DFT results

In the lab, Cu2S4SiZn (Pmn21) shows a volume of 18.26 Å³/atom (296 K, diffraction). PBEsol predicts that wurtz-stannite Cu₂S₄SiZn has an atomic volume of 17.5 A^3/atom.
HSE12s predicts that rhombohedral AgLaNiZn (R3m) has an atomic volume of 20.7 A^3/atom.
PBEsol predicts that tetragonal As₄CdGe₂Mg (I4̄) has an atomic volume of 24.8 A^3/atom.
WC gives monoclinic As₄NbTa (Cm) (-1.5% uniaxial deformation along [001]) an atomic volume of 17.6 A^3/atom.
PBEsol predicts that CuAgGeS2Te (Cm) (+3% biaxial strain in the (010) plane) has an atomic volume of 23.0 A^3/atom.
HSE06 gives cubic MoSi (Pm3̄m) an atomic volume of 13.8 A^3/atom.
LDA gives trigonal Ca₂O₃Sr (P3̄m1) (at 12 GPa) an atomic volume of 12.9 A^3/atom.
Experimentally, CLi2N2 (I4/mmm) has a volume of 11.78 Å³/atom (diffraction). r2SCAN gives rhombohedral CLi₂N₂ (R3̄m) an atomic volume of 10.5 A^3/atom.
WC gives trigonal BaI₆LaNa (P3) an atomic volume of 36.9 A^3/atom.
SCAN predicts that trigonal Al₇N₈Sc (P3m1) has an atomic volume of 10.8 A^3/atom.
PBEsol gives cubic Co₄MgZr (F4̄3m) an atomic volume of 12.8 A^3/atom.
HSE06 predicts that orthorhombic CuGeZn₂ (Pmm2) has an atomic volume of 15.2 A^3/atom.
PBEsol predicts that tetragonal InVZr₂ (P4/mmm) has an atomic volume of 19.6 A^3/atom.
Experiment gives unstrained B (R-3m) a volume of 7.32 Å³/atom (diffraction). LDA predicts that α-B (R3̄m) (biaxial ε_∥ = -1.2%, (0001) plane) has an atomic volume of 6.9 A^3/atom.
rVV10+SOC gives Pb2BeS3 (Immm) an atomic volume of 22.3 A^3/atom.
Experimentally, unstrained CuFSeSr (P4/nmm) has a volume of 18.25 Å³/atom (diffraction). AM05 predicts that tetragonal CuFSeSr (P4/nmm) (+2% uniaxial deformation along [110]) has an atomic volume of 17.8 A^3/atom.